DFT results

formula & symmetry & case & method & V/N [Å^3/atom] & expt. \\
\hline
Ta4Nb4MnFe & Cmmm & - & hybrid DFT (HSE06) & 16.3 & - \\
AgCuAl2S4 & I-42m & - & DFT (r2SCAN) & 19.7 & - \\
ScIn2N3 & Cmc21 & - & DFT (PBEsol) & 15.0 & - \\
YNiHgGe$_2$ (yttrium nickel mercury germanide) & #119 & +1.5% isotropic strain within the (001) plane & r²SCAN+rVV10 & 18.6 & - \\
Pb$_2$Sn$_2$S$_3$Se & #166 & uniaxial strain ∥ [0001]: -4.5% & optPBE-vdW & 26.8 & - \\
CuAgHgSnS$_4$ & #82 & - & GAM & 24.8 & - \\
K3Cd2Cl7 & I4/mmm & - & hybrid DFT (HSE06) & 29.5 & - \\
Ga$_3$AlN$_3$Sb & #8 & +1.2% isotropic strain within the (001) plane & BEEF-vdW & 15.3 & - \\
HgZn3S4 & Cm & at 2 GPa & DFT (r2SCAN) & 20.5 & - \\
FeAl & Pm-3m & - & DFT (PBEsol) & 11.6 & volume 12.32 Å³/atom (diffraction) \\
CdHg$_4$Se$_5$ (cadmium mercury selenide) & #82 & - & PET-OMAD-S (machine-learned potential) & 28.7 & - \\
Si$_5$C$_2$Ge$_3$ & #160 & at 6 gigapascals & HSE12s & 15.6 & - \\
1T-TiS$_2$ & - & uniaxial strain ∥ [11$\bar{2}$0]: -1% & HSE06+D3(BJ) & 17.8 & unstrained TiS2 (P-3m1): volume 18.96 Å³/atom (diffraction) \\
Ti$_2$VSi$_3$ (titanium vanadium silicide) & #38 & +1.6% isotropic strain within the (100) plane & DFT (r2SCAN) & 14.1 & - \\
Sr$_2$ZnBi$_2$ intermetallic & #36 & - & r²SCAN+SOC & 34.1 & - \\
Nb$_4$AlSiN$_2$ & #187 & - & DFT (r2SCAN) & 13.7 & - \\
NaCd$_2$InSe$_2$S$_2$ & #42 & - & DFT-LDA & 26.3 & - \\
Na$_5$PS & #123 & - & rSCAN & 21.8 & - \\
PdAuSb$_2$ (palladium gold antimonide) & #164 & - & SevenNet-l3i5 (machine-learned potential) & 22.7 & - \\
PbSn$_2$S$_3$ (lead tin sulfide) & #164 & - & DFT (PBEsol) & 24.4 & - \\
CaZnSi$_2$N$_4$ & #82 & - & DFT (PBEsol) & 11.2 & - \\
NiCu$_3$Ag$_2$ intermetallic & #164 & - & DFT (r2SCAN) & 13.4 & - \\
YTe2 & P4/nmm & - & DFT (r2SCAN) & 29.3 & - \\
MgSe (magnesium selenide) & #59 & - & DFT (PBEsol) & 28.1 & - \\
Sn$_2$TiS$_5$Se & #8 & - & r²SCAN+rVV10 & 22.6 & - \\
NiAs-type ScTe & P63/mmc & +1% biaxial strain in the (11-20) plane & hybrid DFT (HSE06) & 25.6 & - \\
Fr$_2$NbSeCl$_5$ & #107 & uniaxial strain ∥ [001]: +3% & DFT (PBEsol) & 32.3 & - \\
HfZr$_2$ intermetallic & #191 & - & DFT (r2SCAN) & 22.6 & - \\
TiTaMoRu$_3$ intermetallic & #156 & - & r²SCAN+SOC & 15.0 & - \\
gray As & - & uniaxial strain ∥ [11$\bar{2}$0]: -2% & DFT-LDA & 20.3 & unstrained As (R-3m): volume 21.33 Å³/atom (78 K, diffraction) \\
NiCN2 & P-6m2 & - & DFT (r2SCAN) & 9.9 & NiCN2 (P63/mmc): volume 9.98 Å³/atom (293 K, diffraction) \\
CsRbK$_2$I$_4$ (cesium rubidium potassium iodide) & #10 & at 2 gigapascals & DFT (r2SCAN) & 43.6 & - \\